Calculated properties

formula	space group	system	experiment	theory	remark	result
SrMg2Pt	Cmcm	(001) surface, 16.2 Å film	-	hybrid DFT (HSE06)	doubtful: it includes the strain energy of another functional's geometry	surface energy γ 0.72 J m-2
Sr2NiSi3	Pmm2	Fe substituting for Ni, 1 in 4	-	DFT (PBEsol)	-	substitutional energy 1.15 eV
In3Mg2MnS8	R-3m	-	-	HSE12s	-	near-Fermi-level density of states (DOS, window half-width ≈ 0.4 eV) 0.133 states/eV per atom; spin polarization near the Fermi level 98.29 %; maximum site-projected spin moment 4.414 μB
BaFeSi3	I4mm	-	-	DFT (PBEsol)	-	near-Fermi-level density of states (DOS, window half-width ≈ 0.2 eV) 0.808 states/eV per atom; G_VRH 41.52 GPa; VRH-averaged elastic modulus E 108.9 GPa; elastic stiffness constant C11 129.7 GPa; elastic stiffness constant C12 73.13 GPa; elastic stiffness constant C13 76.03 GPa
Ag2BaBi2	Cmme	substitutional In on the Bi site (InBi) (5-fold site), site fraction 1/12	-	hybrid DFT (HSE06)	-	substitutional energy 0.75 eV
Bi2O6W	C2/m	-	-	hybrid DFT (HSE06)	-	calculated electronic band gap 3.10 eV
IrAl2	P-62m	(10-10) surface, 12.3 Å film	-	DFT (r2SCAN)	-	mean nearest-neighbour distance 2.523 Å; film thickness (nucleus to nucleus) 10.70 Å; shortest interatomic contact 2.448 Å
AsCNbZr	P-3m1	-	-	DFT (PBEsol)	without LO-TO splitting	maximum zone-center phonon frequency (no LO-TO splitting) 596 cm^-1
InAl3Sb4	P1	-	-	DFT (PBEsol)	-	mh* (harmonic average over directions) 0.142 m_e
Cu3GaAl2Se6	C2	S substituting for Se (site 4 of 6), 1 in 12	-	hybrid DFT (HSE06)	doubtful: it includes the strain energy of another functional's geometry	substitutional energy -0.23 eV
AlAsGa5P5	P1	substitutional Te on the P site (TeP) (site 5 of 5), site fraction 1/10	-	hybrid DFT (HSE06)	-	substitutional energy 1.54 eV
B2Mn	P6/mmm	-	ordered moment 2.6 μB (powder, for Mn, neutron diffraction)	DFT (r2SCAN)	-	near-Fermi-level density of states (DOS, window half-width ≈ 0.4 eV) 0.137 states/eV per atom; maximum site-projected spin moment 2.792 μB